According to r2SCAN+rVV10, rhombohedral Pd₂Bi₃ [R3̄c, no. 167] has a mean atoms-in-molecules (AIM) basin volume for Pd of 20.1 Å3 and a mean atoms-in-molecules (AIM) basin volume for Bi of 28.4 Å3.

At the r2SCAN+rVV10 shifted to the HSE06 gap level, triclinic C₅H₈N₆O [P1̄, no. 2] shows a photon energy at which the direct absorption coefficient reaches 1 μm⁻¹ of 4.23 eV, a computed absorption onset relative to the band gap of 0.07 eV, a photon energy at which the direct absorption coefficient reaches 10 μm⁻¹ of 4.31 eV, an absorption coefficient at 589 nm from direct transitions of 0.00 per μm and an ideal PCE at 0.5 μm absorber thickness (direct transitions only) of 0.0 %.

At the r2SCAN+rVV10 level, rhombohedral Na₃Nd₃ZrSe₈ [R3̄m, no. 166] shows a DOS effective mass md* of the conduction band of 0.69 mₑ, an effective density of states in the conduction band at room temperature of 1.4e+19 cm⁻³, a gap to the next-higher conduction band of 0.15 eV, an effective mass of holes of 0.94 mₑ, a hole density-of-states effective mass of 2.2 mₑ and an effective valence band density of states (300 K) of 8.3e+19 cm⁻³.

According to r2SCAN meta-GGA, monoclinic La₂GaGe₂ [C2/m, no. 12] has an imaginary part of the interband dielectric function at 3 eV of 16 and an imaginary part of the interband dielectric function at 5 eV of 9.1.

At the r2SCAN+rVV10 level, Cs2Mg2SnTe4 [C2/m] shows a volume per atom of 37.6 Å3/atom.

According to r2SCAN meta-GGA, orthorhombic CaGaGe [Pnma, no. 62] has a Ca-3d N(EF) per eV per Ca atom of 0.21, a Ga-4s N(EF) per eV per Ga atom of 0.12, a Ga-4p N(EF) per eV per Ga atom of 0.19, a Ge-4s N(EF) per eV per Ge atom of 0.048 and a Ge-4p N(EF) per eV per Ge atom of 0.20.

At the r2SCAN+U+rVV10 level, monoclinic AgV₂Br₈ [C2/m, no. 12] shows a shortest V–Br distance of 2.32 Å and a shortest Ag–Br distance of 2.83 Å.

According to r2SCAN meta-GGA, cubic Mn₂₃C₆ [Fm3̄m, no. 225] has an imaginary part of the interband dielectric function at 0.5 eV of 61, an imaginary part of the interband dielectric function at 0.75 eV of 53, an imaginary part of the interband dielectric function at 1 eV of 44, an imaginary part of the interband dielectric function at 1.25 eV of 40, an imaginary part of the interband dielectric function at 1.5 eV of 31 and an imaginary part of the interband dielectric function at 2 eV of 27.

According to r2SCAN meta-GGA, tetragonal Mg₆NiSn [P4₂cm, no. 101] has an electric field gradient Vzz at Sn of -6.48 ×10²¹ V/m² and a quadrupole asymmetry parameter for tin of 0.86.

According to r2SCAN+rVV10, monoclinic CsCrP₂Se₆S [C2, no. 5] has a mean atoms-in-molecules (AIM) basin volume for Cs of 38.2 Å3, a mean atoms-in-molecules (AIM) basin volume for Cr of 10.8 Å3, a mean atoms-in-molecules (AIM) basin volume for P of 14.2 Å3, a mean atoms-in-molecules (AIM) basin volume for Se of 33.5 Å3 and a mean atoms-in-molecules (AIM) basin volume for S of 26.8 Å3.

At the r2SCAN meta-GGA level, SrScMg2In4 [R-3m] shows an unscreened free-carrier plasma energy ħω_p of 3.53 eV, a lowest principal unscreened plasma frequency of 3.04 eV, a lowest volume plasmon energy Ep of 11.13 eV, a Q_LSP (−ε′/ε″) at 633 nm of 0.02, an absorptance averaged over the solar spectrum in the opaque limit of 39 % and a T_lum (film thickness 10 nm) of 18 %.

At the r2SCAN meta-GGA level, CaLaMg2Ge2 [P-3m1] shows an imaginary part of the interband dielectric function at 0.5 eV of 6.2, an imaginary part of the interband dielectric function at 0.75 eV of 11, an imaginary part of the interband dielectric function at 1 eV of 14, an imaginary part of the interband dielectric function at 1.25 eV of 14, an imaginary part of the interband dielectric function at 1.5 eV of 17 and an imaginary part of the interband dielectric function at 2 eV of 16.

At the r2SCAN+rVV10 level, monoclinic Sn₂SbSe₆ [C2/m, no. 12] shows a 4p orbital population per Se atom (occupied states) of 4.4 and a mean energy of the filled selenium 4p states measured from the Fermi level of -2.65 eV.

At the r2SCAN+SOC level, BeTe [P-3m1] shows a spin splitting of the valence band of 0.00 meV, a valence-band spin-splitting constant of 0.00 eV Å, a spin splitting ΔCB of 0.00 meV and a linear spin-splitting coefficient of the conduction band of 0.00 eV Å.

At the r2SCAN meta-GGA level, tetragonal sodium tetrafluoroaurate [I4/mcm, no. 140] shows a DOS effective mass md* of the conduction band of 8.5 mₑ, an effective density of states in the conduction band at room temperature of 6.3e+20 cm⁻³, a gap to the next-higher conduction band of 0.00 eV, an effective mass of holes of 2.9 mₑ, a hole density-of-states effective mass of 4.8 mₑ and an effective valence band density of states (300 K) of 2.6e+20 cm⁻³.

At the r2SCAN meta-GGA level, monoclinic Ti₂Pd₃Cu₄ [C2/m, no. 12] shows an unscreened free-carrier plasma energy ħω_p of 3.49 eV, a lowest principal unscreened plasma frequency of 3.00 eV, a lowest volume plasmon energy Ep of 11.22 eV, an absorptance averaged over the solar spectrum in the opaque limit of 43 %, a T_lum (film thickness 10 nm) of 16 % and a width of the hyperbolic frequency range of 0.00 eV.

At the r2SCAN+rVV10 level, monoclinic PdAsSe₃ [P2₁/m, no. 11] shows a shortest As–Se distance of 2.42 Å and a shortest Pd–Se distance of 2.53 Å.

According to r2SCAN meta-GGA, half-Heusler LiInSn [F4̄3m, no. 216] has a volume per atom of 25.2 Å3/atom. Experiment gives it a volume of 24.80 Å³/atom (diffraction).

At the r2SCAN meta-GGA level, Mg6PdPt [R-3m] shows an imaginary part of the interband dielectric function at 3 eV of 8.2 and an imaginary part of the interband dielectric function at 5 eV of 2.9.

At the r2SCAN meta-GGA level, tetragonal NbMn₂Ga₅ [I4/mmm, no. 139] shows a logarithmic volume derivative of the magnetic moment of 1.16 and a bulk modulus of 111 GPa.

At the r2SCAN meta-GGA level, orthorhombic Nb₅W [Cmmm, no. 65] shows a computed Eg (with SOC) of 0.00 eV.

At the r2SCAN shifted to the HSE06 gap level, orthorhombic Na₂LiMgH₅ [Cmc2₁, no. 36] shows a n∞ of 1.75, an electronic part of the relative permittivity (εel) of 3.05, an index of refraction at 589 nm of 1.80, a long-wavelength birefringence of 0.012, a refractive-index anisotropy at 589 nm of 0.016 and an Abbe's number of 19.

According to r2SCAN meta-GGA, orthorhombic RuRhP [Pnma, no. 62] has a DOS at EF of 0.49 per eV per atom.

According to HSE06 hybrid DFT, tetragonal NpOSe [P4/nmm, no. 129] has a computed band-gap energy of 0.00 eV.

According to r2SCAN+U, NiCr3(OH)6Cl2 [R-3m] has an absolute value of the nuclear quadrupole coupling constant of chlorine of 2.89 MHz and a highest zero-field quadrupole resonance frequency of the Cl nuclei of 1.45 MHz.

At the r2SCAN+SOC level, Y3AgSiSe7 [P63] shows a spin splitting of the valence band of 160 meV and a spin splitting ΔCB of 0.00 meV.

At the r2SCAN meta-GGA level, monoclinic Ti₈TaBi₂ [C2/m, no. 12] shows a Ta spin moment magnitude (with SOC) of 0.15 μ_B.

At the r2SCAN meta-GGA level, hexagonal Hf₃Ti₃CoTe₂ [P6̄2m, no. 189] shows a 5s orbital population per Te atom (occupied states) of 1.5, a mean energy of the filled tellurium 5s states measured from the Fermi level of -13.62 eV, a 5p orbital population per Te atom (occupied states) of 4.2 and a mean energy of the filled tellurium 5p states measured from the Fermi level of -5.53 eV.

At the r2SCAN meta-GGA level, hexagonal Pt₂Zn₃Sn₂ [P6₃/mmc, no. 194] shows a bare plasma frequency ωpl of 5.67 eV, a Fermi velocity vF (rms) of 9.41 ×10⁵ m/s, a ρλ of 14.7 ×10⁻¹⁶ Ω m², a smallest principal plasma frequency of 4.34 eV, a maximum plasma frequency of 6.22 eV and a best-axis ρλ of 12.3 ×10⁻¹⁶ Ω m².

According to r2SCAN meta-GGA, rhombohedral Gd₆AmO₁₂ [R3̄, no. 148] has a 5f orbital population per Am atom (occupied states) of 5.7, a normalized first moment of the occupied Am 5f projected density of states about the VBM of -1.73 eV, a 2p orbital population per O atom (occupied states) of 4.8 and a normalized first moment of the occupied O 2p projected density of states about the VBM of -2.02 eV.

At the r2SCAN meta-GGA level, rhombohedral Pt₆Ga₈Al [R3̄, no. 148] shows an electric field gradient Vzz at Al of 4.39 ×10²¹ V/m², a quadrupole asymmetry parameter for aluminum of 0.00, an absolute value of the nuclear quadrupole coupling constant of aluminum of 15.6 MHz and a highest zero-field quadrupole resonance frequency of the Al nuclei of 4.67 MHz.

According to r2SCAN+rVV10, Y6IrTe2 [P-62m] has a mean atoms-in-molecules (AIM) basin volume for Y of 20.4 Å3, a mean atoms-in-molecules (AIM) basin volume for Ir of 38.7 Å3 and a mean atoms-in-molecules (AIM) basin volume for Te of 39.6 Å3.